We ran DFT-r2SCAN on YAgTi₂O₆ in Pmn2₁, orthorhombic and found that its enthalpy of formation is -3.02 eV atom⁻¹.
We ran DFT-PBEsol on PtNi₄Zn₅ in C2/m, monoclinic (uniaxial strain ε = +3% along [100]) (remark: doubtful) and found that its density of states at the Fermi energy is 0.310 states/eV per atom.
We ran DFT-PBEsol on TaVNb₂O₁₀ in Cm, monoclinic (at 2.5 GPa) (remark: doubtful) and found that its average electron effective mass is 0.63 m_0.
We ran rev-vdW-DF2 on AuAlS2 in P4/mmm and found that its DOS within ~0.4 eV of E_F is 0.324 states/eV per atom, its arithmetic mean of the Voigt and Reuss shear moduli is 39.63 GPa, its Young's modulus (Voigt–Reuss–Hill average) is 104.8 GPa, its single-crystal elastic constant C11 is 145.1 GPa, its single-crystal elastic constant C12 is 84.33 GPa and its single-crystal elastic constant C13 is 56.87 GPa.
We ran DFT-PBE on La₂FeRh₂Zn in Pnma, orthorhombic and found that its enthalpy of formation is -0.44 eV atom⁻¹.
When calcium oxide (biaxial ε_∥ = +1%, (001) plane) is calculated with r²SCAN+D3(BJ)-ATM, the lowest Γ-point phonon frequency excluding acoustic modes (imaginary reported as negative) is 265.9 cm⁻¹ and the average ε_∞ is 3.519. As measured, unstrained CaO (Fm-3m) has an electronic permittivity of 3.27.
We ran DFT-PBEsol on NbMo₂N₃ in P6̄m2, hexagonal and found that its V/N is 10.1 Å3/atom.
When Na2Li2TeSe3 in P3m1 (at 0.5 GPa) is calculated with DFT-HSE06, the calculated E_g (direct) is 0.883 eV.
We ran rSCAN on GeSn3C6 in Cm and found that its DOS within ~0.2 eV of E_F is 0.226 states/eV per atom.
When antiperovskite Sc₃BPb is calculated with DFT-r2SCAN, the DOS within ~0.2 eV of E_F is 0.214 states/eV per atom.
When Rb₂Al₂SO₃ in R3̄m, rhombohedral is calculated with PBE0@PBE, the calculated E_g (direct) is 5.031 eV.
When Sb in Pm-3m is calculated with BLYP, the DOS within ~0.2 eV of E_F is 0.566 states/eV per atom and the mean Fermi velocity ⟨v_F⟩ is 14.64 10⁵ m/s.
We ran PET-OMat-S+D3(BJ) (machine-learned potential) on In₃P₂As in Pmm2, orthorhombic (biaxial ε_∥ = +1%, (001) plane) and found that its E_strain is 1.262 meV atom⁻¹ and its average in-plane normal stress (+ tensile, − compressive) is 0.756 GPa.
We ran DFT-PBE on BaSi in Cmcm (at 0.5 GPa) and found that its DOS within ~0.2 eV of E_F is 0.321 states/eV per atom.
We ran MACE-MPA-0 (machine-learned potential) on TiNbSe₄ in Cmmm, orthorhombic and found that its V/N is 23.6 Å3/atom.
When Ga₄N₃Sb in P3m1, trigonal (at 2 GPa) is calculated with DFT-r2SCAN, the V/N is 15.0 Å3/atom.
We ran MEAM (force field) on Cu3Au-type MnNi₃ (remark: without LO-TO splitting) and found that its highest phonon wavenumber at q = 0 (without LO–TO splitting) is 318 cm⁻¹.
We ran r²SCAN+rVV10 on Ba₂ZrPbO₆ in Fm3̄m, cubic (remark: doubtful) and found that its hole conductivity effective mass (directional harmonic mean) is 1.286 m_0.
We ran DFT (LDA) on Pd3Cu3Sn2 in R-3m (on the lattice of Ni3Cu3Sn2) and found that its calculated E_gap is 0.00 eV.
We ran DFT-PBEsol on MnSb₄ in C2/m, monoclinic and found that its V/N is 25.8 Å3/atom.
When ordered Hg₀.₅Zn₀.₅S in P6₃mc, hexagonal (uniaxial strain ε = +0.75% along [11̄00]) is calculated with PET-OMAD-S+D3(BJ) (machine-learned potential), the E_strain is 0.221 meV atom⁻¹ and the uniaxial normal stress (compression negative) is 0.442 GPa.
We ran DFT-PBEsol on Sc₂AlGaO₆ in Cm, monoclinic (biaxial ε_∥ = +2.4%, (010) plane) (remark: doubtful) and found that its hole conductivity effective mass (directional harmonic mean) is 3.019 m_0.
When MgSnS2 in P4/mmm is calculated with PET-OMat-S (machine-learned potential), the V/N is 21.9 Å3/atom.
We ran DFT-PBEsol on Sr₃Hf₂TiO₉ in P4/mmm, tetragonal and found that its enthalpy of formation is -3.40 eV atom⁻¹.
When La₇Ni₃ in P6₃mc, hexagonal (biaxial ε_∥ = +1%, (101̄0) plane) is calculated with optB86b-vdW, the DOS within ~0.4 eV of E_F is 1.192 states/eV per atom.
We ran PBE+D3(BJ) on InVN₂Cl₂ in Cm, monoclinic and found that its unit-cell edge length a is 17.03 angstrom, its b is 3.328 angstrom, its cell parameter along the c axis is 3.968 angstrom, its density ρ is 3.908 g/cm³, its mean nearest-neighbour distance is 2.066 angstrom and its cell angle beta (conventional cell) is 90.48 degrees.
We ran PET-MAD-S 1.6 (machine-learned potential) on ordered Sn₀.₅Ge₀.₅ in P6₃mc, hexagonal and found that its V/N is 29.1 Å3/atom.
We ran PET-OMat-S (machine-learned potential) on wurtzite CdSe in P63mc (+0.75% shear strain between [11-20] and [1-100]) and found that its lowest Γ-point phonon frequency excluding acoustic modes (imaginary reported as negative) is 37.19 cm⁻¹.
We ran DFT-PBE on Pr₆Co₁₆Ge₆Si in Fm3̄m, cubic and found that its unit-cell edge length a is 12.11 angstrom.
When La₂MnSiO₆ in P1̄, triclinic is calculated with SevenNet-l3i5 (machine-learned potential) (remark: not the ground state; without LO-TO splitting), the highest phonon wavenumber at q = 0 (without LO–TO splitting) is 713 cm⁻¹.
We ran DFT-PBE on Cu2NiSn in Fm-3m and found that its DOS within ~0.2 eV of E_F is 0.448 states/eV per atom and its mean Fermi velocity ⟨v_F⟩ is 7.193 10⁵ m/s.
When ordered Cd₀.₂₅Mg₀.₇₅S in P3m1, trigonal is calculated with DFT-PBEsol, the average electron effective mass is 0.25 m_0.